r²SCAN predicts that tetragonal Al4CuPt in P4/mmm has an average volume per atom of 16.8 Å³/atom. GGA-PBE gives CuAu-ordered Ga2SbAs in P-4m2 (+1.6% biaxial strain in the (110) plane) an average volume per atom of 27.4 Å³/atom. SevenNet-0 (machine-learned potential) predicts that orthorhombic B3Cr2W in Amm2 has an average volume per atom of 9.2 Å³/atom. GGA-PBEsol predicts that trigonal C3MoTaV in P3m1 has an average volume per atom of 10.0 Å³/atom. GGA-PBEsol predicts that cubic NPr in Fm-3m has an average volume per atom of 15.4 Å³/atom. As measured, it has a volume of 17.07 Å³/atom (diffraction). CHGNet 0.3.0 (machine-learned potential) gives trigonal LaLuO6Sc2 in P-3m1 ((0001) biaxial strain, ε = +0.5%) an average volume per atom of 14.4 Å³/atom. GGA-PBE predicts that SbGaP2 in P3m1 has an average volume per atom of 27.1 Å³/atom. PBEsol+D3(BJ) gives InAl2BP4 in P3m1 (+1.5% uniaxial strain along [0001]) an average volume per atom of 19.0 Å³/atom. r²SCAN predicts that K2NaAsCl6 in Fm-3m (at 1 GPa) has an average volume per atom of 26.3 Å³/atom. MACE-MPA-0 (machine-learned potential) gives cubic O12Sb4Si3 in I-43d an average volume per atom of 15.4 Å³/atom. GGA-PBEsol gives tetragonal BaHf2O6Sn in P4/mmm an average volume per atom of 14.0 Å³/atom. MACE-MPA-0 (machine-learned potential) gives rhombohedral AsAuO2 in R-3m an average volume per atom of 15.1 Å³/atom. LDA gives tetragonal Ag2SrZn2 in I4/mmm an average volume per atom of 20.0 Å³/atom. GGA-PBEsol predicts that cubic NNi4 in Pm-3m ((110) biaxial strain, ε = -1%) has an average volume per atom of 9.9 Å³/atom. SevenNet-0 (machine-learned potential) gives hexagonal C2HfSi in P6_3mc an average volume per atom of 13.0 Å³/atom. LDA predicts that Ir has an average volume per atom of 14.0 Å³/atom. When it is measured, the volume is 14.15 Å³/atom (diffraction). BLYP predicts that monoclinic B3CoNi2 in C2/m has an average volume per atom of 8.4 Å³/atom. GGA-PBE predicts that trigonal AsCd2Cl in P3m1 has an average volume per atom of 31.1 Å³/atom. GGA-PBEsol predicts that akimotoite (MgO3Si) has an average volume per atom of 8.8 Å³/atom. Experiment gives it a volume of 8.75 Å³/atom (diffraction). GGA-PBEsol predicts that cubic Al4CuMgO8 in F-43m (uniaxially strained by +1% along [001]) has an average volume per atom of 9.5 Å³/atom. LDA gives CoCu in P63/mmc an average volume per atom of 10.5 Å³/atom. SCAN predicts that rock-salt AgCl in Fm-3m has an average volume per atom of 21.1 Å³/atom. Measurements on AgCl (Fm-3m) find a volume of 21.33 Å³/atom (diffraction). r²SCAN predicts that orthorhombic ordered NiGe0.5Si0.5 in Pmm2 has an average volume per atom of 12.2 Å³/atom. PET-OMAD-S (machine-learned potential) gives trigonal MoN2V in P-3m1 (remark: doubtful: the cell's symmetry or starting geometry may have kept it from a lower structure) an average volume per atom of 9.1 Å³/atom. SevenNet-0 (machine-learned potential) gives hexagonal diamond Si in P63/mmc (+1.2% biaxial strain in the (0001) plane) an average volume per atom of 20.8 Å³/atom. As measured, unstrained Si (Fd-3m) has a volume of 20.02 Å³/atom (300 K, diffraction). PBE+D3(BJ) gives tetragonal ordered Mg0.8Zn0.2Se in I4/m an average volume per atom of 20.2 Å³/atom. r2SCAN+D3(BJ) predicts that Janus SnSSe in P3m1 (remark: doubtful) has an average volume per atom of 24.6 Å³/atom. r²SCAN gives orthorhombic ordered AgInTe0.5Se1.5 in Fmm2 an average volume per atom of 29.4 Å³/atom. PET-OMAD-S (machine-learned potential) gives rhombohedral AgCl2Cu in R3m (P = 1.5 GPa) an average volume per atom of 20.5 Å³/atom. GGA-PBEsol gives alpha-Fe an average volume per atom of 10.8 Å³/atom. Experimentally, it has a volume of 11.77 Å³/atom (300 K, diffraction). MACE-MPA-0 (machine-learned potential) gives orthorhombic BN2Sc in Pmmn (remark: doubtful: it relaxed to a cell whose proportions differ from the given one's by over 8%) an average volume per atom of 10.4 Å³/atom. GGA-PBE predicts that tetragonal ordered GeTe0.5S0.5 in P4/mmm has an average volume per atom of 24.0 Å³/atom.